skutterudite CoAs3 (Im-3): calculated and measured properties

Density: calculated: GGA-PBE 6.67 g/cm³; r²SCAN 6.83 g/cm³; r²SCAN+rVV10 6.9 g/cm³ | experiment: 6.84 g/cm³ (cubic, 298 K); 6.5 g/cm³ (cubic); 6.7298 g/cm³ (300 K); 6.82 g/cm³ (skutterudite, 298 K, X-ray density)
Band gap: calculated: r²SCAN 0.18 eV; HSE 0.61 eV; BEEF-vdW 0.00 eV; vdW-DF3-opt2 0.00 eV; HSE06+D3 0.52 eV; GGA-PBEsol 0.00 eV; BLYP 0.00 eV; PBEsol with its own U and V, on the r²SCAN structure 0.00 eV; LDA 0.00 eV; PBE+D3 0.00 eV; PBE0 1.08 eV; CAM-B3LYP, on the r²SCAN structure 2.67 eV; r²SCAN with spin-orbit coupling, on the r²SCAN structure 0.17 eV; GGA-PBE 0.00 eV | experiment: 0.25 eV (skutterudite, approximate); 0.18 eV (skutterudite, polycrystal, hot-pressed, thermal gap from resistivity)
Lattice thermal conductivity at 300 K: calculated: r²SCAN 24 W/(m K); Boltzmann equation in r²SCAN 23.5 W/(m K) | experiment: 14 W/(m K) (thermal conductivity, skutterudite, lattice part, approximate)
Lattice constant a: calculated: MS2 8.149 Å; B3LYP 8.326 Å; LDA 8.089 Å; HSEsol 8.095 Å; AM05 8.139 Å; vdW-DF-cx 8.171 Å; r²SCAN0 8.146 Å; r²SCAN+rVV10 8.175 Å; r²SCAN 8.199 Å; GGA-PBE 8.267 Å; r²SCANh 8.172 Å; HSE 8.169 Å; PBE0 8.166 Å; GGA-PBEsol 8.15 Å | experiment: 8.206 Å (skutterudite, 298 K); 8.18 Å (cubic)
Electronic dielectric constant: calculated: r²SCAN 22.76; r²SCAN shifted to the HSE06 gap 19.1 | experiment: 26.25
Bulk modulus: calculated: OFR2 130 GPa; revTPSS 123 GPa; GGA-PBEsol 130 GPa; PBE0 126 GPa; GGA-PBE 114 GPa; rev-vdW-DF2 117 GPa; r²SCAN 124 GPa; LDA 138 GPa; HSE 125 GPa; optB88-vdW 112 GPa; r²SCANh 127 GPa; HSE06+D3 140 GPa; LAK 102 GPa; revPBE+D3 130 GPa | experiment: 101 GPa (skutterudite)
Volume: calculated: GGA-PBEsol 16.92 Å³/atom; GGA-PBE 17.66 Å³/atom; r²SCAN+D3 16.96 Å³/atom; PBE0 17.02 Å³/atom; AM05 16.85 Å³/atom; r²SCAN 17.23 Å³/atom; rev-vdW-DF2 17.44 Å³/atom; vdW-DF3-opt2 17.38 Å³/atom; HSE 17.03 Å³/atom; optB86b-vdW 17.33 Å³/atom; HSEsol 16.58 Å³/atom; PBE+D3 17.04 Å³/atom; vdW-DF-cx 17.05 Å³/atom; r²SCAN-L 17.59 Å³/atom | experiment: 17.20 Å³/atom (diffraction); 17.26 Å³/atom (diffraction)